First-principles data

DFT-PBE gives an atomically thin sheet of VO2 (vanadium dioxide) (constrained to the WO2 lattice) an average nearest-neighbor distance of 1.987 Å, a height difference Δz between the highest and lowest atoms of 2.242 Å and an avg. NN distance at the V site (6 neighbors) of 1.987 Å.
GLLB-SC gives K2TeBr6 (potassium hexabromotellurate) (Fm-3m, cubic) (under 2 GPa pressure) an average electron effective mass of 0.36 m_0.
DFT-PBEsol predicts that FePt2Li intermetallic (P4/mmm, tetragonal) (remark: not the ground state) has a formation energy per atom of -0.30 eV/atom.
DFT-PBE predicts that zirconium titanium molybdenum silicide (ZrTiMo2Si4) (Pmm2, orthorhombic) ([001] axis strained uniaxially by -2%) has a computed E_gap of 0.00 eV.
DFT (r2SCAN) gives alpha-magnesium antimonide (+0.5% biaxial strain parallel to (11-20)) an ε_⊥ (normal to the (11-20) plane) of -0.367 %.
DFT (r2SCAN) predicts that barium lead tin oxide (Ba2PbSnO6) (P4/mmm, tetragonal) (remark: doubtful) has a D(E) averaged from about 0.2 eV below to about 0.2 eV above E_F of 0.152 states/eV per atom.
DFT-PBEsol gives tungsten molybdenum silicide (W2MoSi6) (C2/m, monoclinic) (remark: without LO-TO splitting) a highest-frequency Γ mode without LO–TO splitting of 445 1/cm.
LDA+U predicts that an atomically thin sheet of TiOBr (titanium oxybromide) has a workfunction of 5.03 eV.
hybrid DFT (HSE06) gives MoHfO4 (Cmmm) (at 8 GPa) a largest on-site spin moment of 1.121 μ_B.
DFT-PBE predicts that ordered Cd0.5Hg0.5O (P4/mmm, tetragonal) (+1.6% biaxial strain parallel to (001)) has a D(E) averaged from about 0.2 eV below to about 0.2 eV above E_F of 0.148 states/eV per atom, a ΔE vs. the undeformed cell of 1.878 meV/atom, an average in-plane stress (tensile positive) of 1.476 GPa and a mean Fermi velocity ⟨v_F⟩ of 3.701 10⁵ m/s.
DFT-PBEsol predicts that potassium bismuth zirconium oxide (KBiZr2O6) (P4/mmm, tetragonal) has a V/N of 13.8 Å3/atom.
AIREBO (force field) predicts that 4H diamond (carbon) has a V/N of 5.6 Å3/atom. When C (Fd-3m) is measured, the volume is 5.67 Å³/atom (323 K, diffraction).
DFT-PBEsol predicts that vanadium cobalt silicide (VCoSi) (Amm2, orthorhombic) has a D(E) averaged from about 0.4 eV below to about 0.4 eV above E_F of 0.988 states/eV per atom.
DFT (LDA) predicts that Mn6AlSi (Pm-3) (remark: doubtful: it includes the strain energy of another functional's geometry) has a formation energy per atom of -0.19 eV/atom.
MACE-MPA-0 (machine-learned potential) gives barium iron tin oxide (Ba2FeSnO6) (P4/mmm, tetragonal) a V/N of 13.9 Å3/atom.
DFT (r2SCAN) gives TaWAl10 (P312) (+2.4% uniaxial strain along [11-20]) a ΔE vs. the undeformed cell of 5.833 meV/atom and a σ (uniaxial, tension positive) of 4.891 GPa.
DFT-PBE predicts that hafnium zirconium titanium oxide (HfZrTi2O8) (Pm, monoclinic) (+2% equibiaxial strain in (001), other strain components zero) has a ΔE vs. the undeformed cell of 12.18 meV/atom and an average in-plane stress (tensile positive) of 8.100 GPa.
WC predicts that rhombohedral potassium niobate (R3m, rhombohedral) (-0.8% biaxial strain parallel to (0001)) has an average electron effective mass of 0.82 m_0.
MACE-MPA-0 (machine-learned potential) predicts that TaNbC2 (R-3m) has a V/N of 11.3 Å3/atom.
DFT-PBEsol predicts that manganese platinum germanide (MnPtGe) (P42/mmc, tetragonal) has a formation energy per atom of -0.18 eV/atom.
MACE-MPA-0 (machine-learned potential) predicts that ruthenium iron silicide (RuFeSi4) (R-3m, rhombohedral) (remark: without LO-TO splitting) has a highest-frequency Γ mode without LO–TO splitting of 317 1/cm.
PW91 predicts that a sheet of GeO has a computed smallest direct gap of 2.492 eV.
PBE+D3(BJ) predicts that ordered W0.5Mo0.5O2 (P-6m2, hexagonal) (-1% biaxial strain parallel to (0001)) has a V/N of 11.3 Å3/atom.
DFT (LDA) predicts that InPbSi (P63/mmc) (at 1 GPa) has a D(E) averaged from about 0.2 eV below to about 0.2 eV above E_F of 0.394 states/eV per atom.
rigid-ion Morse (force field) gives barium calcium titanium oxide (Ba2CaTi3O9) (Amm2, orthorhombic) (-0.75% biaxial strain parallel to (001)) (remark: doubtful) a V/N of 12.2 Å3/atom.
HSE06@PBE predicts that aluminum phosphate tridymite (P63mc, hexagonal) (-1.2% biaxial strain parallel to (0001)) has a computed smallest direct gap of 7.074 eV.
DFT-PBEsol gives ordered Ga0.5Al0.5N (Cm, monoclinic) (-1% biaxial strain parallel to (100)) an a of 11.62 Å, a b of 3.115 Å, a unit-cell edge length c of 7.383 Å, a volumetric mass density of 4.805 g cm⁻³, an average nearest-neighbor distance of 1.897 Å and a minimum distance from N to its nearest neighbors of 1.876 Å.
DFT (LDA) predicts that a sheet of ScGeBiSe4 (remark: doubtful) has an ionisation energy of 6.48 eV.
DFT-PBE predicts that ordered Sn0.25Ge0.75Te (R-3m, rhombohedral) (+1.6% biaxial strain parallel to (10-10)) has a V/N of 29.7 Å3/atom.
PET-OMAD-S (machine-learned potential) gives hafnium niobium nitride (Hf5NbN6) (P-3m1, trigonal) (+1% equibiaxial strain in (0001), other strain components zero) a ΔE vs. the undeformed cell of 4.102 meV/atom and an average in-plane stress (tensile positive) of 5.836 GPa.
DFT-PBE gives copper cobalt aluminum selenide (CuCo4AlSe8) (F-43m, cubic) (-1.5% [111] uniaxial strain, lateral dimensions fixed) a ΔE vs. the undeformed cell of 2.063 meV/atom and a σ (uniaxial, tension positive) of -2.357 GPa.
DFT-PBEsol predicts that 15R-SiC (R3m) (-0.5% biaxial strain in the (0001) plane) has an average electron effective mass of 0.35 m_0. Measurements on unstrained SiC (15R, R3m) find an electron mass of 1 m_e.